rhombohedral Al4NPSb2 (R3m), pressurized to 2 GPa; revTPSS; DOS within ~0.2 eV of E_F 0.152 states/eV per atom
trigonal As3Ga6P2Sb (P3m1), with the lattice vectors of In6P2As3Sb; LDA; calculated energy band gap 0.00 eV
Hf4NbN5 (Immm); PET-OMat-S (machine-learned potential); cell volume per atom 11.5 Å³ per atom
monoclinic Al5Zn2 (C2/m), ε_biax = +1.5% in the (001) plane; PBE; calculated energy band gap 0.00 eV
trigonal ordered In0.5Ga0.5Se (P-3m1); PBE+D3(BJ); lattice parameter along the a axis 3.893 angstrom; unit cell dimension c 16.41 angstrom; ρ 5.279 g cm⁻³; ⟨d_NN⟩ 2.572 angstrom
cubic LaCoO3 (Pm-3m); WC (remark: doubtful); magnetization M 0.31 μB/atom [experiment: LaCoO3 (perovskite, pseudocubic): saturation moment per atom = 0.7 μB (10 K, per Co, at 25 kOe in plane; epitaxial film, tensile-strained on SrTiO3/Si(100), SQUID magnetometry)]
tetragonal BiCuOSe (P4/nmm); r2SCAN (remark: without LO-TO splitting); top zone-centre optical mode 419 cm-1
GeO2 (Pccn), +3% biaxial strain in the (001) plane; rigid-ion Morse (force field); E(ε) − E(0) 12.57 meV atom⁻¹; ⟨σ_∥⟩ (tension positive) 4.298 GPa
Sb2Te3 (R-3m), +1.5% biaxial strain in the (0001) plane; r2SCAN+rVV10 (remark: without LO-TO splitting); top zone-centre optical mode 167 cm-1 [experiment: unstrained Sb2Te3 (rhombohedral, R-3m): highest zone-centre phonon = 165 cm⁻¹ (Raman spectroscopy)]
tetragonal germanium disulfide (GeS2) (P42/nmc); HSE06; calculated min. direct gap 2.368 eV
inverse perovskite Ca3OSn, +1.2% shear, axes [001] and [110]; SevenNet-l3i5 (machine-learned potential); E(ε) − E(0) 0.362 meV atom⁻¹; stress in shear 0.426 GPa
tetragonal strontium zirconate (SrZrO3) (P4mm); PBEsol; static k value 76.8 [experiment: SrZrO3 (Pnma): static permittivity = 38 (ceramic, 293 K, at 1 MHz)]
monoclinic ordered In0.5Ga1.5O3 (Cm), ε_biax = -1.6% in the (100) plane; GFN1-xTB (tight binding); E(ε) − E(0) 2.573 meV atom⁻¹; ⟨σ_∥⟩ (tension positive) -2.117 GPa
Bi2Te3 (R-3m), -0.75% biaxial strain in the (0001) plane; optB86b-vdW; calculated energy band gap 0.26 eV [experiment: unstrained Bi2Te3 (tellurobismuthite, R-3m): band gap = 0.15 eV]
HfZrS4 (P21/m); r2SCAN; cell volume per atom 20.3 Å³ per atom
WMo2SnSe8 (P-6m2); LDA (remark: doubtful: it includes the strain energy of another functional's geometry); heat of formation -0.46 eV per atom
trigonal ordered MoS1.5Se0.5 (P3m1), ε_biax = -3% in the (0001) plane; PBE+D3(BJ); cell volume per atom 17.0 Å³ per atom
monoclinic Si6TaTiV (P2), ε_biax = +1% in the (100) plane; r2SCAN; DOS within ~0.2 eV of E_F 0.288 states/eV per atom; E(ε) − E(0) 3.835 meV atom⁻¹; ⟨σ_∥⟩ (tension positive) 4.480 GPa
bismuth oxyiodide (BiOI), two-dimensional crystal, uniaxial strain of +3% parallel to the shortest primitive vector; PBE; E(ε) − E(0) 5.394 meV atom⁻¹; uniaxial stress (tension positive) 2.056 N/m
rhombohedral AuCuSn2 (R-3), under biaxial strain of +2% in the (0001) plane, other dimensions fixed; PET-MAD-S 1.6 (machine-learned potential); E(ε) − E(0) 9.120 meV atom⁻¹; ⟨σ_∥⟩ (tension positive) 3.341 GPa
trigonal Re4S5SeTe2 (P3m1); rev-vdW-DF2; calculated energy band gap 0.00 eV
MgMnSb2 (P4/nmm); AM05; magnetization M 0.00 μB/atom
tetragonal strontium aluminum tantalate (Sr2AlTaO6) (P4/mmm), ε_biax = +2% in the (001) plane; PBEsol (remark: doubtful); electron effective mass 0.42 m_0
orthorhombic titanium orthosilicate (TiSiO4) (Pmma); r2SCAN; heat of formation -3.11 eV per atom
beta-lead dioxide (P42/mnm), -3% [001] uniaxial strain, lateral dimensions fixed; SevenNet-l3i5 (machine-learned potential) (remark: without LO-TO splitting); top zone-centre optical mode 583 cm-1 [experiment: unstrained PbO2 (P42/mnm): highest zone-centre phonon = 653 cm⁻¹ (Raman)]
monoclinic O6Si2SnZn (C2/c), ε_biax = +1.5% in the (100) plane; PBEsol (remark: doubtful); harmonic mean of the directional hole effective masses 5.079 m_0
tetragonal Cs2LuO8Ta2 (P4/mmm); SevenNet-0 (machine-learned potential); Hill shear modulus 21.21 GPa; aggregate Young's modulus Y (VRH) 56.52 GPa; single-crystal elastic constant C11 176.0 GPa; single-crystal elastic constant C12 8.19 GPa; single-crystal elastic constant C13 27.85 GPa; single-crystal elastic constant C33 65.97 GPa
orthorhombic Co5IrTa2 (Amm2); r2SCAN; DOS within ~0.2 eV of E_F 0.739 states/eV per atom
PbY2ZrO6 (I-42m); SevenNet-l3i5 (machine-learned potential); cell volume per atom 15.1 Å³ per atom
cubic lead hafnate; PET-MAD-S 1.6 (machine-learned potential); lowest zone-centre optic mode frequency (negative when imaginary) -134.2 cm-1
In5PAs4 (I-4m2); PBEsol (remark: doubtful: it includes the strain energy of another functional's geometry); heat of formation -0.20 eV per atom
tetragonal F6LiMnV (P42nm), ε_biax = -2.25% in the (110) plane; r2SCAN; magnetization M 0.78 μB/atom